DFT results

Within PBEsol, AcAgOTe (P4/nmm) (remark: without LO-TO splitting) is found to have an ω_max(Γ) of 389 cm^-1.

KLuPo2 (P6_3/mmc) was studied in PBEsol (remark: without LO-TO splitting), where its ω_max(Γ) equals 145 cm^-1.

LuH2S2Cl (P2_1/m) was studied in r²SCAN+rVV10, where its V/N equals 17.4 Å3/atom.

RhCu3 (I4/mmm) was studied in r²SCAN+rVV10, where its electronic DOS in a window of about ±0.2 eV centered on the Fermi energy equals 0.591 states/eV per atom and its mean Fermi velocity ⟨vF⟩ equals 2.302 10⁵ m/s.

Measurements on AlN (F-43m) find a smallest direct gap of 5.93 eV (film, spectroscopic ellipsometry). zincblende AlN (at 1.5 GPa) was studied in HSE06, where its calculated Eg^dir equals 5.637 eV.

Within r2SCAN, GaAl2PAs2 (I-4m2) (+2% uniaxial strain along [001]) is found to have a cell length a of 3.943 Å, a lattice parameter c of 17.11 Å, a density of 3.802 g/cm3, an average nearest-neighbor distance of 2.424 Å, a minimum first-shell distance around P of 2.398 Å and a longest P bond length in the first coordination shell of 2.398 Å.

CoPdSi (F-43m) was studied in r2SCAN, where its V/N equals 13.5 Å3/atom.

Within r2SCAN, CsCl-type FeSi (-1% biaxial strain in the (110) plane) is found to have a V/N of 10.0 Å3/atom.

Experimentally, P (fibrous red phosphorus, P-1) at ambient pressure has a band gap of 1.9 eV. white P (P-1) (at 0.5 GPa) was studied in HSE06+D3(BJ), where its calculated energy band gap equals 3.06 eV.

LaPt2Sn (R-3m) was studied in PBEsol (remark: without LO-TO splitting), where its ω_max(Γ) equals 185 cm^-1.

Within SevenNet-0 (machine-learned potential), Ga2Al3P4As (Imm2) (+2.4% biaxial strain in the (010) plane, other dimensions held) is found to have an E_strain of 13.14 meV/atom and a mean in-plane stress σ∥ (positive = tensile) of 3.942 GPa.

Sr2Ag3In (Cm) (on the lattice of Ba2Ag3In) was studied in HSE06, where its electronic DOS in a window of about ±0.2 eV centered on the Fermi energy equals 0.475 states/eV per atom.

Experimentally, LuPO4 (I41/amd) has a volume of 11.44 Å³/atom (298 K, diffraction). zircon-type LuPO4 (I4_1/amd) was studied in PET-OMat-S (machine-learned potential), where its V/N equals 11.6 Å3/atom.

Ag2CdVTe4 (I-42m) (-1% uniaxial strain along [001]) was studied in PBEsol, where its calculated energy band gap equals 0.00 eV.

Within PBEsol, MnCo2Ge (Fm-3m) (at 7.5 GPa) is found to have a V/N of 10.9 Å3/atom.

Within r2SCAN, LaNiGe (P4/nmm) is found to have a product of resistivity and electron mean free path along the c direction of 27.19 10⁻¹⁶ Ω m².